First-principles data

Formula & Symmetry & System & Method & Remark & Static dielectric constant ε$_0$ & measured \\
\hline
MgZn2F6 & P-31m & at 16 GPa & DFT (PBEsol) & - & 7.5 & - \\
Na2LiH2At & I4/mmm & - & DFT (PBEsol) & - & 12.8 & - \\
hexagonal CaRbCO$_3$F & P$\bar{6}$m2 & - & r2SCAN meta-GGA & - & 7.1 & - \\
triclinic Zn$_2$LuSbSO$_5$ & P1 & - & r2SCAN meta-GGA & - & 17.0 & - \\
cubic Na$_3$TeF & Pm$\bar{3}$m & uniaxially strained by +3.6% along [111], zero transverse strain & r²SCAN+D4 & - & 10.4 & - \\
cubic HfSrF$_6$ & Fm$\bar{3}$m & - & DFT (PBEsol) & - & 5.1 & - \\
orthorhombic TlLiNa$_2$I$_4$ & Cmmm & (010) in-plane biaxial strain of +1% & DFT-LDA & - & 12.7 & - \\
HfSiC2 & P63mc & - & DFT (PBEsol) & doubtful & 19.0 & - \\
monoclinic aluminium vanadate & P2/c & - & r2SCAN meta-GGA & - & 31.8 & - \\
B-vanadium(V) oxide & C2/c & under +1.5% shear between [001] and [010] & r2SCAN meta-GGA & - & 85.8 & unstrained V2O5 (Pmmn): static permittivity 13.84 \\
orthorhombic Al$_5$PAs$_4$ & Imm2 & - & DFT (PBEsol) & - & 11.3 & - \\
InAl3PAs3 & Pmm2 & at 2 GPa & DFT (PBEsol) & doubtful & 12.1 & - \\
monoclinic Cd$_2$PbRb$_2$S$_4$ & C2/m & - & DFT (PBEsol) & - & 23.0 & - \\
Cs2SeI4 & I4/mmm & - & DFT (PBEsol) & - & 7.3 & - \\
trigonal AlLiRb$_2$H$_6$ & P$\bar{3}$m1 & - & r2SCAN meta-GGA & - & 7.3 & - \\
orthorhombic Ba$_4$SeTe$_3$ & Cmmm & (001) in-plane biaxial strain of -1.6% & r2SCAN meta-GGA & - & 11.9 & - \\
cubic AcSCl & F$\bar{4}$3m & +1% biaxial strain in (111), no Poisson relaxation & r2SCAN meta-GGA & - & 12.5 & - \\
grossite CA2 & - & - & DFT (PBEsol) & - & 14.1 & static permittivity 8.45 (powder, microwave dielectric measurement) \\
cubic CaNaP & F$\bar{4}$3m & - & r²SCAN+D3(BJ) & - & 9.1 & - \\
orthorhombic HgCa$_2$F$_6$ & Immm & (001) in-plane biaxial strain of +1.2% & r2SCAN meta-GGA & - & 8.6 & - \\
Mg2CdZnSe4 & Cm & +0.8% biaxial strain in the (001) plane & DFT (PBEsol) & - & 8.9 & - \\
Li2MgZnAs2 & P-4m2 & - & DFT (PBEsol) & doubtful & 31.5 & - \\
monoclinic MgGeSbAsO$_8$ & Cm & - & DFT (PBEsol) & - & 11.7 & - \\
rhombohedral silver aluminium sulfide & R$\bar{3}$m & - & r²SCAN+D3(BJ)-ATM & - & 9.4 & - \\